Calculated properties

Compound	Space group	System	Functional	Remark	Bulk modulus [GPa]	lab value
CuAl3	Cmmm, no. 65	-	PBEsol	-	100	-
CuAu-type In0.5Ga0.5P	-	-	PBEsol	-	75	-
w-BN	P6_3mc, no. 186	at 7.5 GPa	PBEsol	-	413	BN (P63mc): bulk modulus 375 GPa (synchrotron powder diffraction in a diamond anvil cell to 66 GPa)
B2 ScAg	Pm-3m	-	LDA	-	102	-
ordered Ge0.5Si0.5C	P-4m2, no. 115	-	PET-OMAD-S (machine-learned potential)	-	195	-
Ti2VCN2	I4mm, no. 107	-	SevenNet-l3i5 (machine-learned potential)	-	262	-
Heusler TiNi2Al	-	-	PET-OMAD-S (machine-learned potential)	-	164	-
ScCu2	I4/mmm, no. 139	-	PBEsol	-	115	-
ZrSi2N3	P-3m1, no. 164	-	PBEsol	-	249	-
L12 Pt3Sn	-	at 12 GPa	PBEsol	-	294	-
ordered In0.25Al0.75P	P-43m, no. 215	-	PBEsol	-	82	-
scheelite-type PbWO4	-	-	PBEsol	-	75	bulk modulus 66 GPa (powder, equation of state fitted to measured pressure-volume data)
cubic SnTe	-	at 1.5 GPa	PET-OMAD-S (machine-learned potential)	-	50	SnTe (cubic, Fm-3m) at ambient pressure: bulk modulus 43.5 GPa (300 K)
Na	Im-3m	at 2 GPa	LDA	-	17	Na (Im-3m) at ambient pressure: bulk modulus 6.4 GPa (298 K)
rock-salt SrO	Fm-3m, no. 225	-	PBE	-	85	bulk modulus 91 GPa (powder, high-pressure X-ray diffraction)
fcc Rh	-	-	PBE	-	253	bulk modulus 276 GPa (fcc, 298 K, annealed)
BeCdZnTe3	P3m1, no. 156	-	PBEsol	-	49	-
B2 RhAl	Pm-3m, no. 221	-	LDA	-	226	-
Ir3Pd	Pm-3m, no. 221	-	PBEsol	-	339	-
K2CaMgF6	Fm-3m	-	PBEsol	-	63	-
AlB2-type MgB2	P6/mmm	-	PBEsol	-	153	bulk modulus 142.5 GPa (ceramic, resonant ultrasound spectroscopy)
ordered K0.75Li0.25Br	Pm-3m, no. 221	-	PBE	-	15	-
TiAgCuAl	P4mm	-	SevenNet-0 (machine-learned potential)	doubtful: it relaxed to a cell whose proportions differ from the given one's by over 8%	128	-
Nb2WCN2	P3m1, no. 156	-	r²SCAN	-	347	-
antifluorite Li2Se	-	+1.6% [001] uniaxial strain	PBEsol	-	34	-
TaP2	C2/m	-	PBEsol	-	177	-
Ga2PN	P3m1, no. 156	-	PET-OMAD-S (machine-learned potential)	-	108	-
KInSe2	I4/mcm, no. 140	-	LDA	-	28	-
ordered Cs0.25K0.75I	Pm-3m, no. 221	-	PBE	-	10	-
TaWMo2	Fm-3m, no. 225	-	PBEsol	-	276	-
ScAlP2	P3m1	-	PBEsol	-	73	-
ordered Ta0.5Nb0.5N	P-6m2, no. 187	1/1 superlattice	PET-OMat-S (machine-learned potential)	-	332	-